* rock-salt YN (space group Fm3̄m, No. 225): WC (remark: doubtful: the gap is so narrow that the bands may be crossed or inverted) calculated minimum direct energy gap 0.419 eV; vs lab value: smallest direct gap 1.45 eV (powder, optical absorption edge)
* FeCo2Ni (space group P4/mmm): DFT (PBE) ρ 8.707 g/cm^3, mean nearest-neighbour (NN) spacing 2.495 angstrom, length of lattice vector a 3.528 angstrom, c-axis lattice parameter 3.560 angstrom, average distance from the Co site to its 12 nearest neighbors 2.502 angstrom
* YScInN3 (space group P3m1): DFT-LDA mean atomic volume 12.4 Å^3/atom
* Ta₂NbVO₁₀ (space group Pm, No. 6), (100)-plane biaxial strain: +2%, cell clamped out of plane: r2SCAN meta-GGA calculated minimum direct energy gap 1.704 eV
* Ba₂HfZrO₆ (space group P4/mmm, No. 123), keeping the Pb₂HfZrO₆ lattice: LAK average electron effective mass 0.52 m0
* K₆V₆NiO₁₄ (space group R3̄, No. 148): PBE+U ΔEf -2.16 eV per atom
* TaNb₂VO₁₀ (space group Pm, No. 6), uniaxial strain ε = -2% along [010]: DFT (PBEsol) average electron effective mass 1.62 m0
* MgCdZn6S8 (space group P-42m): DFT (PBE) softest optical mode frequency at q = 0 (negative if unstable) 65.60 1/cm, ⟨ε∞⟩ 5.684, mean long-wavelength refractive index 2.384
* Ir₂Cu (space group I4/mcm, No. 140): rev-vdW-DF2 mean density of states in a window of roughly ±0.2 eV centred on EF 1.372 states/eV per atom
* hexagonal YAlO3 (space group P63/mmc): HSE06@PBE calculated minimum direct energy gap 5.746 eV
* TeBr₂ (space group P4₂/mnm, No. 136): r2SCAN+D3(BJ) average electron effective mass 0.47 m0
* Pb₃ZrHf₂O₉ (space group P4/mmm, No. 123): SevenNet-l3i5 (machine-learned potential) softest optical mode frequency at q = 0 (negative if unstable) -119.6 1/cm
* Sc3Ga2N5 (space group C2/m): WC mh* (harmonic average over directions) 0.459 m0
* CdHg2Te3 (space group C2), +1.5% uniaxial strain along [100]: DFT (PBEsol) average electron effective mass 0.37 m0
* HFeSe₂ (space group Pnnm, No. 58), +1.6% (001) biaxial strain: PW91 mean density of states in a window of roughly ±0.2 eV centred on EF 0.468 states/eV per atom, spin polarisation in the vicinity of the Fermi level -21.59 %, maximum atom-resolved spin moment 0.925 μ_B
* ZrV₂W₃ (space group Cmmm, No. 65): DFT-LDA mean density of states in a window of roughly ±0.2 eV centred on EF 0.899 states/eV per atom